Formula, Space group, System, experiment, Functional, Result
eta-AuSn4, #68, -, "a = 6.516 Å (298 K, Bond X-ray diffractometry, on the paper's own axes); AuSn4 (η, PtSn4 type, Aea2): density = 9.2 g/cm³", r²SCAN, lattice constant a 6.492 Å; cell length b 12.04 Å; c lattice constant 6.535 Å; mass density 8.737 g cm⁻³; mean nearest-neighbor separation 2.892 Å; distance from tin to the closest atom in its first coordination shell 2.892 Å
BiMn2SbO6, R3, +1.5% biaxial strain in the (0001) plane, -, GGA-PBEsol, lattice constant a 5.602 Å; c lattice constant 13.55 Å; mass density 7.255 g cm⁻³; mean nearest-neighbor separation 2.028 Å; distance from oxygen to the closest atom in its first coordination shell 1.952 Å; longest O bond length in the first coordination shell 2.133 Å